Formula; Space group; System; Method; Remark; Calculated minimum vertical band gap [eV]; expt.
Sn₂Si₄As₃P₃; -; freestanding sheet; HSE06@PBE; -; 2.349; -
HfZrGe₂O₈; C2/m; +1.5% uniaxial deformation along [010]; GW (G₀W₀@PBE); -; 2.864; -
ordered GaTe₀.₅Se₀.₅; P3m1; (0001) biaxial strain, ε = -1.6%; HSE06@PBE; -; 1.333; GaTe0.5Se0.5 (alloy, monoclinic, C2/m): band gap 1.8 eV (nanostructure, photoluminescence)
Mo2S3Se; P21/m; -; rev-vdW-DF2; -; 1.329; -
YSc2AlN4; R-3m; -; DFT-LDA; doubtful: the gap is so narrow that the bands may be crossed or inverted; 1.161; -
Pb2SnO4; P42/mbc; at 2 GPa; HSE06@PBE; -; 3.225; -
ordered ZnSe₀.₅Te₀.₅; P4̄m2; +1% uniaxial deformation along [110]; HSE06@PBE; -; 1.670; unstrained ZnSe0.5Te0.5 (alloy, F-43m): band gap 2.3 eV
ordered Mg₀.₅Cd₀.₅Cl₂; -; freestanding sheet, in-plane uniaxial ε = +1%, ⊥ shortest lattice translation; hybrid DFT (HSE06); -; 5.869; -
Sc₂InBN₄; P3m1; -; WC; -; 1.038; -
orthorhombic CaHfO₃; Pnma; (100) biaxial strain, ε = +1.5%; HSE06@PBE; -; 6.394; -
Ga₂Al₃BN₆; P3m1; -; hybrid DFT (HSE06); -; 4.164; -
Cd₅Zn₅S₂Te₈; Cm; -; DFT (PBEsol); -; 0.267; -
Sr₂SnS₄; Ama2; -1% uniaxial deformation along [100]; GLLB-SC; -; 4.556; -
Ga₂AlN₃; Immm; -0.5% uniaxial deformation along [001]; HSE06@PBE; -; 2.720; Ga2AlN3 (alloy, P63mc): band gap 4.09 eV (film, photoluminescence peak)
spinel MgGa₂O₄; -; (001) biaxial strain, ε = +4.5%; PW91; -; 3.307; -
Cs₂Se₃; Cmc2₁; -; GW (G₀W₀@PBE); -; 1.848; -
In2O3; Pnma; -; HSE06@PBE; -; 1.550; In2O3 (bixbyite, Ia-3): band gap 2.9 eV
chalcopyrite AgGaS₂; -; ε_biax = +3% in the (001) plane, all other strains zero; revTPSS; -; 0.855; unstrained AgGaS2 (I-42d): band gap 2.73 eV
NaLi₂CuTiSe₄; P4̄2m; ε_biax = -3% in the (001) plane, all other strains zero; DFT-LDA; -; 1.812; -
rock-salt PbTe; Fm3̄m; -1.2% uniaxial deformation along [001]; GW (G₀W₀@PBE); -; 1.024; unstrained PbTe (rocksalt, Fm-3m): smallest direct gap 0.32 eV (300 K)
tetragonal PbTiO₃; -; (100) biaxial strain, ε = -2.4%; GW (G₀W₀@PBE); -; 4.238; -
Bi₂VAsO₈; I4̄; ε_biax = +1.6% in the (110) plane, all other strains zero; DFT (PBE); -; 2.412; -
SnGeSiSe₆; P2; (100) biaxial strain, ε = +1.6%; HSE06@PBE; -; 1.041; -
BAs; P6₃/mmc; (0001) biaxial strain, ε = +1%; DFT (r2SCAN); doubtful: the gap is so narrow that the bands may be crossed or inverted; 0.224; unstrained BAs (zinc blende, F-43m): smallest direct gap 4.12 eV (300 K, spectroscopic ellipsometry)